Compound  Space group  Case  experiment  Theory  Remark  Result
MgTi2O4  Fd-3m  -1.6% biaxial strain in the (001) plane  -  GGA-PBE  -  volume per atom 11.0 A^3/atom
antiperovskite Cr$_{3}$GaN  Pm$\bar{3}$m, cubic  -  -  GGA-PBEsol  -  volume per atom 10.8 A^3/atom
Co3Ni3Sb2  P4mm  -0.5% uniaxial strain along [100]  -  GGA-PBEsol  -  volume per atom 12.2 A^3/atom
ordered Hf$_{0.25}$Zr$_{0.75}$O$_{2}$  P2, monoclinic  -  -  r²SCAN  doubtful  hole eff. mass (directional harmonic avg.) 2.639 m₀
Co3Ni20P6  Fm-3m  -  -  GGA-PBE  -  lattice constant a 10.97 angstrom
K$_{2}$Fe$_{2}$V$_{4}$O$_{13}$  C2/m, monoclinic  -  -  r²SCAN  -  maximum spin magnetic moment on a single atom 4.040 Bohr magnetons
Cu$_{2}$InGaSe$_{4}$  I$\bar{4}$, tetragonal  -  -  GGA-PBEsol  -  lattice constant a 5.675 angstrom; unit-cell parameter c 11.38 angstrom; ρ$_{calc}$ 5.688 g/cm3; mean nearest-neighbor separation 2.426 angstrom; smallest first-neighbour distance of gallium 2.454 angstrom; distance from gallium to the furthest atom in its first coordination sphere 2.454 angstrom
ordered Ti$_{0.5}$Zr$_{0.5}$O$_{2}$  I4$_{1}$/a, tetragonal  -  Ti0.5Zr0.5O2 (alloy, Pbcn): band gap = 3.65 eV (diffuse reflectance at room temperature)  LDA  -  computed E$_{g}$ 3.13 eV